Formula & Symmetry & Case & measured & Theory & Remark & Result \\
\hline
SiBr$_4$ & #121 & at 2 GPa & - & GW (G0W0@PBEsol) & - & calculated band gap 6.43 eV \\
CsKLi2ZrSe4 & P2 & -2% uniaxial strain along [100] & - & PET-MAD-S 1.6 (machine-learned potential) & - & volume 30.6 Å³ per atom \\
Cs$_3$LuBrCl$_5$ & #1 & - & - & PET-MAD-S 1.6 (machine-learned potential) & without LO-TO splitting & highest zone-center phonon frequency 255 cm⁻¹ \\
PtPdCo$_2$Ni$_2$ & #44 & - & - & DFT (r2SCAN) & - & mean distance from Co to its 6 nearest neighbours 2.351 Å \\
Sc$_3$AlN & #194 & - & - & DFT (r2SCAN) & - & density 3.296 g/cm³; mean distance to the nearest neighbour 2.364 Å; lattice constant a 6.208 Å; lattice constant c 5.309 Å; mean distance from the N site to its 6 nearest neighbours 2.179 Å \\
MgAs$_2$O$_6$ & #162 & - & - & PET-OMAD-S (machine-learned potential) & - & elastic constant C44 58.84 GPa; Poisson's ratio (Hill average) 0.254; longitudinal speed of sound in a polycrystal 7.127 km/s; transverse speed of sound in a polycrystal 4.093 km/s; elastic Debye temperature 622.8 K \\
Cu2As & Fm-3m & - & - & WC & - & density of states within about 0.2 eV of the Fermi level 0.392 states/eV per atom; mean Fermi velocity 7.968 10⁵ m/s \\
OsC$_4$O$_4$ & #72 & - & OsC4O4 (P21/c): volume 15.84 Å³/atom (diffraction) & r2SCAN+rVV10 & - & volume 15.1 Å³ per atom \\
NaBeAs & P4/nmm & - & - & DFT (PBEsol) & - & static dielectric constant 13.7 \\
TiNbVW & F-43m & +1.5% biaxial strain in the (001) plane & - & vdW-DF3-opt2 & - & calculated band gap 0.00 eV \\
WMoAl2 & Pm & on the lattice of WMoNi2 & - & TM & - & density of states within about 0.2 eV of the Fermi level 0.444 states/eV per atom \\
ordered CuGa$_{0.5}$Al$_{0.5}$O$_2$ & #187 & - & - & DFT (r2SCAN) & doubtful & lattice thermal conductivity across the c axis at 300 K 28.08 W/(m K) \\
Nb$_3$Co$_4$Zn & #166 & - & - & DFT (r2SCAN) & - & calculated band gap 0.00 eV \\
LuN & F-43m & - & - & DFT (PBEsol) & - & mean lattice thermal conductivity at 300 K 76.72 W/(m K); mean lattice thermal conductivity at 300 K with a single isotope of each element 76.78 W/(m K) \\
VIrCo & #194 & +0.75% biaxial strain in the (0001) plane & - & DFT (r2SCAN) & - & lattice constant a 4.069 Å; lattice constant c 5.200 Å; density 13.46 g/cm³; mean distance to the nearest neighbour 2.433 Å; shortest distance from V to its first shell of neighbours 2.349 Å; longest distance from V to its first shell of neighbours 2.685 Å \\
ordered Mg$_{0.75}$Cd$_{0.25}$Te$_{0.25}$S$_{0.75}$ & #160 & +0.5% uniaxial strain along [11-20] & - & DFT (r2SCAN) & without LO-TO splitting & highest zone-center phonon frequency 318 cm⁻¹ \\